ScHf₃C₄ [R3̄m, No. 166]; r²SCAN; shear modulus 156 GPa; Young's modulus 377 GPa
SrHfTeO₆ [P312, No. 149]; HSE06; calculated least direct gap 4.79 eV; calculated band gap with spin-orbit coupling 4.66 eV
HgSn15S16 [Cmc21]; r2SCAN+rVV10; energy of formation -0.48 eV per atom
Tb₆Zr₆N₁₁ [Cm, No. 8]; r²SCAN; energy of formation -1.88 eV per atom
Al₄CO₄ (aluminum tetraoxycarbide) [Cmc2₁, No. 36]; r²SCAN; volume 12.4 Å³ per atom [measured: volume 12.46 Å³/atom (diffraction)]
CsAgI₂ [Pcca, No. 54]; r2SCAN+rVV10; net moment 0.00 μB per atom
Hf₃Ge₂SiO₁₂ [C2/c, No. 15]; r²SCAN; volume 10.1 Å³ per atom
CdBeSe₂ [I4̄2d, No. 122]; r2SCAN+rVV10; density 5.28 g/cm³; energy above competing phases 22 meV/atom; cohesive energy 3.46 eV/atom
VMo₉As₈(1 1 0) slab [P4/m, No. 83]; PBEsol; surface energy 1.20 J/m²
Ni₂Pd₆Au₃ZnAl₆(0 0 1) slab [Cm, No. 8], slab: large; r²SCAN; adsorption energy of H by r2SCAN 0.06 eV; adsorption energy of O by r2SCAN 1.70 eV; adsorption energy of H less that of O by r2SCAN -1.64 eV
Y₂ZnF₈ [P2₁/c, No. 14]; r²SCAN; energy of formation -3.93 eV per atom
HgIn₁₄Ge₆S₂₈ [P1̄, No. 2]; r2SCANh; density 4.55 g/cm³